barium magnesium aluminum germanide Ba2MgAl3Ge4 in C222, no. 21, Ga-on-Al substitution (GaAl) (5-fold site), 1 in 9 by DFT (r2SCAN) => density of states within about 0.4 eV of the Fermi level 0.268 states/eV per atom
Pb2Ti3O8 in C2/m by MACE-MPA-0 (machine-learned potential) => formation energy -2.64 eV/atom
Au3Ga2Al in Pmmn, (001) surface, 15.7 Å film by DFT (r2SCAN) => work function 4.19 eV
Cr-Ni compound CrNi5 in P-62m, no. 189, (10-10) surface, 14.7 Å film by DFT (LDA) (remark: doubtful: it includes the strain energy of another functional's geometry) => surface energy 3.45 J/m2
Ge3Bi12Si2Te19 in P31m, middle pair by PET-OMat-S (machine-learned potential) (remark: doubtful: it includes the strain energy of another functional's geometry) => interaction energy of the pair (negative for attraction) -0.347 eV
LiBa3Ta2O9 in P-3m1, neutral B interstitial, 30-atom cell by rMS-RPBEl => density of states within about 0.4 eV of the Fermi level 0.125 states/eV per atom
LaRhPF in P4/nmm, no. 129, neutral F vacancy (VF), 32-atom cell, from the pure elements by DFT (PBEsol) => formation energy 5.62 eV
BaSrPd2Zn2 in P-3m1, In substituting for Zn, 1 in 8 by optB88-vdW => density of states within about 0.4 eV of the Fermi level 0.427 states/eV per atom
NbMoS2Se2 in Cm by rVV10 => lowest optical phonon at the zone centre (negative if imaginary) 111.8 cm⁻¹
barium calcium fluoride Ba2CaF6 in Immm, no. 71, Cs-on-Ba substitution (CsBa), 1 in 8 by DFT (r2SCAN) => substitution energy 7.33 eV
Mo-Ru-Ni compound Mo2RuNi, thin (100)-oriented layer, about 8 Å thick ({110} on the underlying tetragonal axes), with Cu for the outermost Ni by BEEF-vdW => density of states within about 0.2 eV of the Fermi level 0.970 states/eV per atom
sodium chromium selenide NaCrSe2 in R3m, no. 160 by HSE03 => calculated band gap 1.16 eV
La4InTe3 in I4/mmm, (100) surface, 6.4 Å film by r2SCAN+SOC => work function 3.18 eV
Ir-Pt-Ni compound Ir5Pt3Ni2 in Cm, no. 8 by DFT (PBEsol) => mean distance from Ir to its 12 nearest neighbours 2.700 Å, mean distance from Pt to its 12 nearest neighbours 2.699 Å
C15 NbCr2 in Fd-3m, no. 227, Cd-on-Nb substitution (CdNb), 1 in 8 by hybrid DFT (HSE06) => substitution energy 1.14 eV
Cd3Zn2SeTe4 in I-4m2, no. 119 by DFT (LDA) => electron effective mass 0.05 m_e
silver cobalt nickel fluoride AgCo2NiF8, thin (010)-oriented layer, about 10 Å thick (on the ordered crystal's own axes), with Br for the outermost F by DFT (PBEsol) => work function 5.73 eV
manganese cobalt telluride MnCo4Te6 in R-3, no. 148 by DFT (PBEsol) (remark: not the ground state) => density 8.588 g/cm³, mean distance to the nearest neighbour 2.547 Å, lattice constant a 6.706 Å, lattice constant c 15.73 Å, mean distance from Co to its 7 nearest neighbours 2.591 Å, mean distance from Mn to its 7 nearest neighbours 2.618 Å
Ru-Rh-Zn-Sn compound RuRhZnSn in F-43m, no. 216 by DFT (PBEsol) => calculated band gap 0.00 eV
Hf-Cu-Sn compound HfCuSn in P31m, no. 157 by r2SCAN+D3(BJ)-ATM+SOC => density of states within about 0.4 eV of the Fermi level 0.415 states/eV per atom
CdZnSSe in P3m1, no. 156 by HSEsol => calculated widest gap near the Fermi level 1.591 eV, calculated gap between filled and empty levels 1.591 eV [experimental value: Cd0.5Zn0.5S0.5Se0.5 (wurtzite, P63mc): band gap = 2.43 eV (film, 300 K, optical transmission)]
In2B2As3Sb in Cm, no. 8, neutral In vacancy (VIn) (next to 2 As and 2 Sb), 48-atom cell, from the pure elements by DFT (PBEsol) => formation energy -1.15 eV
Zn2CdS3 in Cmc21, (110) surface, 17.5 Å film by HSE06@PBE => electron affinity 3.71 eV
Ba2ScRuO6 in Fm-3m, neutral Ba interstitial, 30-atom cell by r2SCAN+D3(BJ) (remark: not the ground state) => net spin moment of the cell 7 μB, largest spin moment on one atom 1.644 μB